Simulation summary

CsK$_{2}$Sb (space group Fm$\bar{3}$m, #225)
functional: AM05
volume: 40.2 Å³ per atom

zinc-blende GaAs (space group F-43m), at 3 GPa
functional: r²SCAN
volume: 21.9 Å³ per atom
measured: GaAs (F-43m) at ambient pressure: volume = 22.59 Å³/atom (diffraction)

HgTe (space group F-43m)
functional: rSCAN
volume: 35.7 Å³ per atom
measured: volume = 33.70 Å³/atom (diffraction)

L12 LaSn$_{3}$ (space group Pm$\bar{3}$m, #221)
functional: LDA
volume: 25.7 Å³ per atom
measured: volume = 27.34 Å³/atom (diffraction)